How well do first-principles methods describe orthorhombic CrB?

### Bulk modulus
| source | value | notes |
|---|---|---|
| GGA-PBEsol | 321.2 GPa | calculated |
| r²SCAN | 284 GPa | calculated |
| GGA-PBE | 301 GPa | calculated |
| PET-OMAD-S (machine-learned potential) | 276.1 GPa | calculated |
| expt. | 269 GPa | powder, X-ray diffraction under hydrostatic compression |

### Volume
| source | value | notes |
|---|---|---|
| GGA-PBE | 8.35 Å³/atom | calculated |
| r²SCAN-L | 8.258 Å³/atom | calculated |
| GGA-PBEsol | 8.135 Å³/atom | calculated |
| RPBE | 8.5 Å³/atom | calculated |
| PBE0 | 8.34 Å³/atom | calculated |
| DFT-LDA | 7.94 Å³/atom | calculated |
| HSEsol | 8.15 Å³/atom | calculated |
| PET-OMAD-S (machine-learned potential) | 8.131 Å³/atom | calculated |
| HSE12s | 7.962 Å³/atom | calculated |
| SevenNet-l3i5 (machine-learned potential) | 8.381 Å³/atom | calculated |
| B3LYP | 8.53 Å³/atom | calculated |
| MACE-MPA-0 (a learned potential that was trained on PBE), at its own relaxed structure and not DFT's | 8.25 Å³/atom | calculated |
| optB86b-vdW | 8.28 Å³/atom | calculated |
| r²SCAN | 8.26 Å³/atom | calculated |
| expt. | 8.55 Å³/atom | diffraction |
| expt. | 8.50 Å³/atom | diffraction |